| Crystal | Symmetry | Case | measured | Theory | Remark | Result |
|---|---|---|---|---|---|---|
| WC-type NbN | - | C replacing N (C_N), under -0.5% of biaxial strain in the (0001) plane, 3.7% C | - | r2SCAN meta-GGA | - | N(E) within ~0.4 eV of EF 0.142 states/eV per atom |
| Nb2P2SeS | Imm2 | - | - | DFT (PBEsol) | - | N(E) within ~0.4 eV of EF 0.500 states/eV per atom; enthalpy of mixing ΔH_mix from the Immm end members NbPSe and NbPS 15.14 meV atom⁻¹ |
| SnSi3CGe3 | Pmm2 | neutral Si-on-Sn antisite defect (Si_Sn), 32-atom cell | - | LAK | - | N(E) within ~0.4 eV of EF 0.092 states/eV per atom |
| ZrTiN2 | P2/m | - | - | r²SCAN+rVV10+SOC | - | N(E) within ~0.4 eV of EF 0.365 states/eV per atom |
| TaMoS2Se2 | P-6m2 | P substituting for S, 1 in 8 | - | PBE+D3(BJ) | - | N(E) within ~0.4 eV of EF 0.414 states/eV per atom |
| MoReS4 | Pmma | - | - | optB88-vdW | - | N(E) within ~0.4 eV of EF 0.452 states/eV per atom |
| NiAl | R-3m | under +1.6% of biaxial strain in the (0001) plane ({111} on the underlying cubic axes) | - | DFT (PBE) | - | N(E) within ~0.4 eV of EF 0.496 states/eV per atom |
| L12 NbZn3 | Pm-3m | - | - | LDA (VWN) | - | N(E) within ~0.4 eV of EF 0.357 states/eV per atom |
| NiIn3 | C2/m | - | - | DFT (PBE) | - | N(E) within ~0.4 eV of EF 0.480 states/eV per atom |
| Ti5Ga4 | P63/mcm | Hf replacing Ti (Hf_Ti) (14-fold site), 10% Hf | - | DFT (PBEsol) | - | N(E) within ~0.4 eV of EF 1.028 states/eV per atom |
| NbMoS2Se2 | P3m1 | neutral Se vacancy (next to 3 Mo), 24-atom cell | - | GFN1-xTB (tight binding) | doubtful: it relaxed to a cell whose proportions differ from the given one's by over 8% | N(E) within ~0.4 eV of EF 0.618 states/eV per atom |
| TaTi3Si3Ge | Pmm2 | Ga replacing Ge (Ga_Ge), 1 in 4 | - | r2SCAN meta-GGA | - | N(E) within ~0.4 eV of EF 0.534 states/eV per atom |
| Li4BaNaSi2 | Pmm2 | Ga replacing Li (Ga_Li) (site 2 of 2), 12.5% Ga | - | PW91 | - | N(E) within ~0.4 eV of EF 0.214 states/eV per atom |
| SrSbP | P4/nmm | - | - | r2SCAN meta-GGA | doubtful | N(E) within ~0.4 eV of EF 0.195 states/eV per atom |
| InPdAu3Sn3 | Pm | Sb substituting for Sn (next to 3 Au, 2 Pd and 2 Sn), 8.33% Sb | - | DFT-LDA | doubtful: the cells may differ in a second way, such as a distortion that only some of them made, so their differences needn't come from the stated change | N(E) within ~0.4 eV of EF 0.360 states/eV per atom |
| ZrVP | Pnma | - | - | DFT-LDA | - | N(E) within ~0.4 eV of EF 0.502 states/eV per atom |
| CuHfTiSb3 | Pmm2 | neutral Cu interstitial, 24-atom cell | - | DFT (PBEsol) | - | N(E) within ~0.4 eV of EF 0.599 states/eV per atom |
| Ti3HfCN3 | R3m | - | - | r2SCAN meta-GGA | - | N(E) within ~0.4 eV of EF 0.348 states/eV per atom |
| PdS2 | Pbca | neutral Pd-on-S antisite defect (Pd_S), 24-atom cell | - | DFT (PBE) | doubtful: the average over energy may be far from the value at the Fermi level itself, and can even change the other way | N(E) within ~0.4 eV of EF 0.277 states/eV per atom |
| Hf2Ru2AsP | P-6 | Ge replacing As (Ge_As) (next to 6 Hf and 3 Ru), 1 in 6 | - | DFT (PBE) | - | N(E) within ~0.4 eV of EF 0.474 states/eV per atom |
| Ru3IrO8 | Cmmm | - | - | DFT (PBE) | - | N(E) within ~0.4 eV of EF 0.581 states/eV per atom |
| TiSe2 | - | 2D form | - | r²SCAN+rVV10 | - | N(E) within ~0.4 eV of EF 0.232 states/eV per atom |
| Mn2AlB2 MAB phase | - | - | ordered moment = 0.71 μB (for Mn, at 1.6 K, by neutron diffraction) | WC | - | N(E) within ~0.4 eV of EF 0.597 states/eV per atom; spin polarization near the Fermi level 11.50 %; largest local spin magnetic moment μ_spin 0.278 Bohr magnetons |
| InB3P2Sb2 | Pm | Se replacing Sb (Se_Sb) (3-fold site), 25% Se | - | DFT (PBEsol) | - | N(E) within ~0.4 eV of EF 0.245 states/eV per atom |